Computed values

compound, symmetry, case, experiment, functional, remark, result
Gd2O2(CN2), P-3m1, -, -, DFT-r2SCAN, -, largest atom-resolved magnetic moment 6.85 Bohr magnetons; saturation magnetic polarisation Js 0.00 T; energetic preference for ferromagnetism over the lowest-lying alternative ordering -4 meV per magnetic atom
wurtzstannite Cu2ZnGeS4, -, -, "smallest direct gap 2.38 eV (300 K, electrolyte electroreflectance)", DFT-r2SCAN, -, calculated lowest direct bandgap 0.88 eV
Ag23 F8 Na1 S8, P1, -, -, evGW0, -, calculated band gap 1.57 eV
LaHf2F11, Ibam, -, -, a fit to the RPA's screening (on r2SCAN's bands), -, range-separation parameter 1.37 Å⁻¹
La4 Ni3 O10, I4/mmm, -, "La4 Ni3 O10 (monoclinic trilayer Ruddlesden-Popper, P21/c): bulk modulus 188 GPa (powder, 300 K, high-pressure synchrotron XRD)", DFT-r2SCAN, -, K0 183 GPa
Cd1 Mg2 Se5 Zn2(001), I-4m2, -, -, r2SCAN+rVV10, may be polar, γ_surf 1.77 J/m2
Ag3 Cu3 P2 S8, P1, magnesium interstitial, -, the study of a defect in HSE06 (with r2SCAN's lattice and size correction), -, donor level below the CBM (HSE06) 1.22 eV; depth of the deepest CTL from the closest band edge (HSE06 hybrid functional) 1.21 eV
Sc5Hf5Si6, Amm2, -, -, DFT-r2SCAN, -, mean atomic volume 18.6 A^3/atom
Al8 In3 Sb12 Sc1, P1, -, -, HSEsol, -, calculated band gap 1.67 eV
Ba1 O2 Zn1, Cmcm, -, -, DFT-HSE06, -, calculated band gap 3.86 eV
N3 Y1 Zr2, I4/mmm, -, -, DFT-r2SCAN, -, E_surf for the lowest-energy termination of the most easily formed face in the N-rich limit 1.13 J/m2; electron work function for the energetically most favorable surface orientation and termination in the nitrogen-rich limit 1.64 eV
Pb4 Sn1 Te5, R-3m, -, -, DFT-HSE06, -, hole Fermi surface complexity factor (HSE06) 3.9; mh* in the lightest direction (HSE06) 0.05 mₑ; HSE06 hole effective mass along the heaviest direction 0.06 mₑ; smallest HSE06 direct gap between the top two valence bands near the band edge 0.27 eV; assured valence-band Fermi surface complexity factor Nv*K* from HSE06 1.2; assured hole DOS mass mdh calculated with the HSE06 hybrid functional 0.07 mₑ
ordered GeTe0.875S0.125, P-1, -, -, "the study of doping limits (r2SCAN+rVV10, against HSE06's band edges)", -, E_CBM − E_pin for n-type doping 0.20 eV; E_pin(p-type) − E_VBM -0.48 eV
Be1 Na1 Sb1(0001), P63/mmc, -, -, DFT-r2SCAN, may be polar, γ_surf 0.83 J/m2
O6 Sn1 Ti2, P42/mnm, -, -, DFT-HSE06, -, "electron Fermi-surface complexity factor calculated with the HSE06 hybrid functional 1.2; me* (HSE06, lightest direction) 0.65 mₑ; largest principal electron effective mass (HSE06) 1.94 mₑ; min[E_CB2(k) − E_CB1(k)] for k near the CBM (HSE06) 0.47 eV; assured electron complexity factor (HSE06) 1.2; assured DOS mass md* for electrons from HSE06 1.30 mₑ"
fcc Pd(111), -, -, -, "PET-MAD, on structures that it relaxed and DFT didn't", on (111), "energy barrier for dissociating gaseous H2O on the surface from a machine learning force field (MLFF), with structures optimised by the same model 0.62 eV; dissociation barrier of adsorbed H2O (MLIP, on MLIP-relaxed structures) 1.11 eV; ETS for H2O dissociation (relaxed and evaluated with an ML potential) 0.619 eV; MLIP energy of adjacent coadsorbed H2O fragments (MLIP-relaxed structures) 0.05 eV"
Cu3PSe2S2, Pmn21, -, -, DFT-HSE06, -, mean atomic volume 19.1 A^3/atom
wolframite InTaO4, P2/c, -, -, "HSE06, of the electrons alone, at long wavelengths", -, optical anisotropy Δn 0.075; refractive index n 2.058
O4 Sb1 Sc1, P21/c, -, -, DFT-HSE06, -, calculated lowest direct bandgap 4.64 eV; calculated fundamental gap including spin–orbit effects 4.64 eV; volumetric mass density 5.54 g/cm^3; energy relative to the most stable decomposition products -90 meV/atom
Mg1 Sn1 Zr6, P-6m2, -, -, DFT-r2SCAN, -, formation energy from the elements -0.19 eV/atom
K1 La1 Na1 Nb1 O5(101), P4/nmm, -, -, DFT-r2SCAN, -, γ_surf 0.63 J/m2
Ba1 Ge3 O9 Sn1(11-22), P-6c2, -, -, DFT-r2SCAN, -, IP 6.65 eV
La2Ge5, Cmmm, -, -, r2SCAN+rVV10, -, K0 70 GPa
Ca2 Ni7, R-3m, -, -, DFT-r2SCAN, -, volumetric mass density 6.51 g/cm^3; energy relative to the most stable decomposition products -3 meV/atom; cohesive energy 4.19 eV/atom; total DOS at the Fermi energy 0.72 per eV per atom